Simulation summary

| Compound | Space group | System | Functional | Atomic volume [Å³/atom] | experiment |
|---|---|---|---|---|---|
| BiRh2Pu2 | P4/mbm | - | r2SCAN+rVV10 | 21 | - |
| BaB4Se7 | Pmn2_1 | - | r²SCAN | 20 | - |
| AlZn2Ag2 | C2/c | - | r²SCAN | 16 | - |
| CuZr2Sb3 | P-4m2 | - | r²SCAN | 22 | volume 22.51 Å³/atom (diffraction) |
| Ga8Au3Pt | Pm-3m | - | r²SCAN | 19 | - |
| Tc2WZr | Fm-3m | - | r²SCAN | 16 | - |
| Pd2Th2Sb | P4/mbm | - | r²SCAN | 24 | - |
| AgIn7Nb8F48 | R-3 | - | r²SCAN | 19 | - |
| CdGeN2 | Pna21 | - | r2SCAN+rVV10 | 13 | - |
| Ba3ZnTiWO9 | P63mc | - | HSE | 14 | - |
| AlY3C3 | Pmma | - | r2SCAN+D4 | 18 | - |
| Sc3SiTe2 | R-3m | - | r²SCAN | 24 | - |
| In3AsSe6 | Pm | - | r²SCAN | 28 | - |
| RhSb3 | Im-3 | - | OFR2 | 25 | volume 24.59 Å³/atom (diffraction) |
| Mn3As | Cmcm | - | r²SCAN | 14 | - |
| Sn2P2S6 | R-3 | ISPIN = 1 | HSE06+D3 | 23 | Sn2P2S6 (P21/c): volume 22.66 Å³/atom (diffraction) |